Computed values

Task: estimate the HSEsol result for Y3AlTe6 (R-3) (on the lattice of Sc3AlTe6).
Answer: theoretical band gap 0.6 eV

Task: estimate the DFT-PBEsol result for CaGeO3 wollastonite (P-1, #2) (+0.8% biaxial strain in the (001) plane).
Answer: theoretical band gap 3.5 eV

Task: estimate the HSEsol+SOC result for trigonal Tl3ClBr2 (P-3m1, #164).
Answer: theoretical band gap 2.4 eV

Task: estimate the DFT-PBEsol result for hexagonal Ba4Rh2AuZn (P-6m2, #187).
Answer: energy of formation -0.3 eV/atom

Task: estimate the DFT-r2SCAN result for tetragonal W8Re (I4/mmm, #139) (on the lattice of Nb8Re).
Answer: density of states within about 0.2 eV of the Fermi level 0.568 states/eV per atom, shear modulus (Hill average) 121.8 GPa, Young's modulus (Hill average) 304.4 GPa, elastic constant C11 376.2 GPa, elastic constant C12 117.3 GPa and elastic constant C13 110.4 GPa

Q: What does DFT-r2SCAN give for monoclinic Bi2WO6 (C2/m, #12) (-3% biaxial strain in the (100) plane)?
A: The longest distance from Bi to its first shell of neighbours is 2.675 Å and the strain normal to the (100) plane is 3.362 %.

Task: estimate the r2SCAN+D3(BJ) result for epsilon-TeI4 (+1.5% uniaxial strain along [001]).
Answer: energy relative to the unstrained cell 0.418 meV/atom and uniaxial stress, positive in tension 0.217 GPa

Task: estimate the DFT-PBEsol result for rhombohedral LaYScAlO6 (R3, #146) (+1.6% biaxial strain in the (0001) plane) (remark: without LO-TO splitting).
Answer: top optical phonon 683 cm-1

Q: What does DFT-r2SCAN give for trirutile Ta2VO6 (remark: not the ground state)?
A: The largest spin moment on one atom is 2.446 μB.

Q: What does TM give for cubic TaS2 (Pa-3, #205)?
A: The theoretical band gap is 0.0 eV.

Task: estimate the SevenNet-0+D3(BJ) (machine-learned potential) result for Hf4O4TeS3 (I4mm) (remark: without LO-TO splitting).
Answer: top optical phonon 672 cm-1

Task: estimate the r2SCAN+D3(BJ)-ATM result for RbBr (R3m).
Answer: theoretical band gap 4.8 eV
When RbBr (Fm-3m) is measured, the band gap is 7.2 eV.

Q: What does HSE06+D3 give for monoclinic HSbSe2 (C2/m, #12)?
A: The theoretical smallest direct gap is 1.832 eV and the median energy of the optical transitions is 4.450 eV.

Task: estimate the SevenNet-l3i5 (machine-learned potential) result for CoAu4Mg3 (I4/mmm).
Answer: volume 17 Å³/atom

Q: What does optB86b-vdW give for tetragonal PdSi3P4 (I-42m, #121) (remark: doubtful: it includes the strain energy of another functional's geometry)?
A: The energy of formation is -0.2 eV/atom.

Task: estimate the r2SCAN+D4 result for monoclinic Hg4Se3S (Cm, #8) (remark: doubtful: the cells may differ in a second way, such as a distortion that only some of them made, so their differences needn't come from the stated change).
Answer: reflectance at 589 nm 30.12 %

Task: estimate the HISS result for hexagonal NiCuIn2 (P-6m2, #187).
Answer: density of states within about 0.2 eV of the Fermi level 0.331 states/eV per atom

Q: What does DFT-HSE06 give for tetragonal FeGeAl (I4mm, #107) (remark: doubtful: it includes the strain energy of another functional's geometry)?
A: The energy of formation is 0.1 eV/atom.

Q: What does DFT-r2SCAN give for In2S (C2/m) (remark: doubtful: it includes the strain energy of another functional's geometry)?
A: The energy of formation is -0.4 eV/atom.

Q: What does DFT-HSE06 give for CuGa2Te4 (P-42m)?
A: The density of states within about 0.2 eV of the Fermi level is 0.378 states/eV per atom.

Task: estimate the evGW@r2SCAN result for triclinic La4Y3AlO12 (P-1, #2) (+2.4% biaxial strain in the (100) plane, other dimensions held).
Answer: theoretical band gap 7.9 eV

Q: What does DFT-HSE06 give for SrPdSn2 (Cmcm) (remark: without LO-TO splitting)?
A: The top optical phonon is 189 cm-1.

Q: What does DFT-PBEsol give for cubic BaCaSnBiO6 (F-43m, #216) (at 6 GPa)?
A: The density of states within about 0.2 eV of the Fermi level is 0.104 states/eV per atom.

Q: What does HISS give for tetragonal Na2I3BrF2 (I4mm, #107)?
A: The volume is 29 Å³/atom.